DFT results

crystal  symmetry  case  functional  remark  result  lab value
CsCu3S2  C2/m  -  hybrid DFT (HSE06)  -  frequency of the lowest Γ-point optical mode (negative values denote imaginary frequencies) 24.96 1/cm  -
InGaPSb  R3m  -  HISS  -  calculated energy gap 0.0 eV  -
Co₇Al  Fm3̄m, cubic  -  rMS-RPBEl  -  density of states within about 0.2 eV of the Fermi energy 0.631 states/eV per atom; spin polarisation in the vicinity of the Fermi level -35.34 %; largest single-site spin moment (m_max) 1.638 μB  -
Ti₄In₃  P6/mmm, hexagonal  -  r²SCAN+D3(BJ)  -  volume 19 Å³ per atom  -
Ag₂Si  R3̄m, rhombohedral  lattice parameters set to Li₂Si values  DFT (r2SCAN)  -  ρ_0λ along c 28.49 10⁻¹⁶ Ω m²  -
NbO  Pm3̄m, cubic  uniaxial strain ∥ [111]: +0.5%  LAK  -  volume 13 Å³ per atom  unstrained NbO (Pm-3m): volume = 12.44 Å³/atom (diffraction)
Sc₄Zn₃Mg  R3̄m, rhombohedral  -  PET-MAD-S 1.6 (machine-learned potential)  without LO-TO splitting  maximum zone-center phonon frequency (no LO-TO splitting) 279 1/cm  -
LaPdIn2  Fm-3m  -  DFT (r2SCAN)  -  mass density 8.396 g cm⁻³; average nearest-neighbor distance ⟨d_NN⟩ 3.125 angstrom; a 7.216 angstrom; mean nearest-neighbour (NN) distance of palladium for a coordination number of 8 3.125 angstrom; mean nearest-neighbour (NN) distance of lanthanum for a coordination number of 8 3.125 angstrom  -